In the lab, unstrained Cs (bcc, Im-3m) shows a band gap of 0 eV (a metal, no gap).
Q: What does optB88-vdW give for bcc Cs (-0.8% strain applied along the [001] axis)?
A: The theoretical energy band gap is 0.00 eV.

Task: estimate the PET-OMat-S (machine-learned potential) result for ZrMnAuIn (P4mm).
Answer: lowest zone-centre optic mode frequency (negative when imaginary) 82.17 cm^-1

Q: What does DFT (r2SCAN) give for BAlAsBi (P3m1) (using the BAlAsSb cell parameters)?
A: The theoretical energy band gap is 0.00 eV.

Task: estimate the DFT (LDA) result for ordered TiSi₀.₅Ge₀.₅ (Pmmm).
Answer: D(E) averaged from about 0.2 eV below to about 0.2 eV above E_F 0.587 states/eV per atom

When unstrained SiC (zincblende, F-43m) is measured, the electron mass is 0.31 m_e.
Task: estimate the DFT-PBE result for 3C-SiC (F4̄3m) ((001) in-plane biaxial strain of +1.5%, no out-of-plane cell relaxation).
Answer: electron band mass 0.30 m_e

Task: estimate the DFT-PBEsol result for CaPt (P2₁3).
Answer: lowest zone-centre optic mode frequency (negative when imaginary) -28.19 cm^-1

When unstrained MnTe (hexagonal, P63/mmc) is measured, the density is 6 g/cm³ (298 K).
Task: estimate the DFT-PBE result for α-MnTe (P63/mmc) (-1% biaxial strain in the (0001) plane).
Answer: calculated density 6.430 g/cm³ and (0001) out-of-plane strain 0.897 %

Task: estimate the PBE+D3(BJ) result for AgCuGa₂Se₄ (I4̄) (remark: doubtful: it includes the strain energy of another functional's geometry).
Answer: formation energy per atom -0.40 eV per atom

Task: estimate the PBE+D3(BJ) result for ordered ZrBr₁.₅Cl₂.₅ (P1) (+2% isotropic strain within the (001) plane).
Answer: lattice parameter a 6.435 Å, lattice constant b 6.621 Å, length of lattice vector c 7.505 Å, calculated density 3.283 g/cm³, avg. NN distance r_NN 2.448 Å and d_min(Zr–first shell) 2.329 Å

Task: estimate the DFT (LDA) result for Al8P7Sb (R3m).
Answer: D(E) averaged from about 0.4 eV below to about 0.4 eV above E_F 0.044 states/eV per atom

Q: What does DFT-PBEsol give for spinel MgGa₂O₄ (Fd3̄m) (remark: doubtful)?
A: The hole conductivity effective mass (directional harmonic mean) is 1.423 m_e.

Task: estimate the EAM (force field) result for PtCo₂Al₆ (P4/mmm) (at 2 GPa).
Answer: volume per atom 16.7 Å³/atom

Q: What does DFT (r2SCAN) give for AuAg12In3 (Pmmm) (+1.6% uniaxial strain along [010])?
A: The volume per atom is 18.2 Å³/atom.

Task: estimate the rev-vdW-DF2 result for GeF2 (P212121) (+4.5% uniaxial strain along [001]).
Answer: longest F–neighbour distance in the first coordination sphere 1.920 Å and avg. transverse strain ε_T -0.851 %

Task: estimate the rigid-ion Morse (force field) result for MgCoGeO₄ (Imma) (+1% isotropic strain within the (010) plane).
Answer: E_strain 1.904 meV atom⁻¹ and mean in-plane normal stress in the tension-positive convention 2.893 GPa

Task: estimate the rVV10 result for ZrSe₂ (P6₃/mmc).
Answer: lowest zone-centre optic mode frequency (negative when imaginary) 18.80 cm^-1

Task: estimate the PET-OMat-S+D3(BJ) (machine-learned potential) result for AlIn3PSb3 (R3m).
Answer: volume per atom 30.9 Å³/atom

Task: estimate the GFN1-xTB (tight binding) result for WSSe (P3̄m1).
Answer: elastic stiffness constant C33 80.59 GPa, elastic stiffness constant C44 14.53 GPa and Hill-averaged Poisson ratio 0.232

Q: What does GFN1-xTB (tight binding) give for GaIn₅N₆ (P3m1) (-1.2% strain applied along the [0001] axis)?
A: The E_strain is 0.852 meV atom⁻¹ and the uniaxial tensile stress (negative in compression) is -1.342 GPa.

Q: What does GLLB-SC give for ordered Mg₀.₂₅Zn₀.₇₅O (P3m1) (-0.8% isotropic strain within the (0001) plane)?
A: The electron band mass is 0.29 m_e.

Q: What does DFT-PBE give for V₂Se₅ (I4/mmm) (at 6 GPa)?
A: The D(E) averaged from about 0.2 eV below to about 0.2 eV above E_F is 0.733 states/eV per atom.

Q: What does DFT (LDA) give for SnBi₂P₂I₂ (R3m) (at 1.5 GPa)?
A: The D(E) averaged from about 0.2 eV below to about 0.2 eV above E_F is 0.535 states/eV per atom.

Task: estimate the PET-OMat-S (machine-learned potential) result for Sn2Sc2Se5 (Cm).
Answer: volume per atom 26.7 Å³/atom

Q: What does rev-vdW-DF2 give for GeO (Pmn21)?
A: The volume per atom is 16.1 Å³/atom.

Task: estimate the PW91 result for D022-TiGa₃ (I4/mmm) (-3% strain applied along the [110] axis).
Answer: D(E) averaged from about 0.2 eV below to about 0.2 eV above E_F 0.345 states/eV per atom and Fermi-surface average of v_F 5.783 10⁵ m/s

Measurements on CsCaF3 (Pm-3m) find a bulk modulus of 50.9 GPa (from measured elastic constants).
Q: What does DFT (LDA) give for cubic perovskite CsCaF₃ (Pm3̄m)?
A: The B_0 is 66 GPa.

Task: estimate the PW91 result for Sn₂Ge₃SiN₈ (Cm).
Answer: theoretical lowest direct bandgap 1.118 eV

Q: What does DFT (LDA) give for AgH₂AlCO₅ (Imma)?
A: The hole conductivity effective mass (directional harmonic mean) is 2.671 m_e.

Q: What does DFT-PBEsol give for Y₂In₃Al₂N₇ (R3m)?
A: The hole conductivity effective mass (directional harmonic mean) is 0.899 m_e.

When AgCl (Fm-3m) is measured, the volume is 21.33 Å³/atom (diffraction).
Q: What does DFT (LDA) give for AgCl (F4̄3m)?
A: The volume per atom is 24.0 Å³/atom.

In experiments on Mo (Im-3m), the bulk modulus is 272.5 GPa (298 K, isothermal).
Q: What does DFT (LDA) give for Mo?
A: The B_0 is 293 GPa.

Task: estimate the DFT-PBE result for LaCrO3 (Pnma) (remark: not the ground state).
Answer: magnetization M 0.60 μB/atom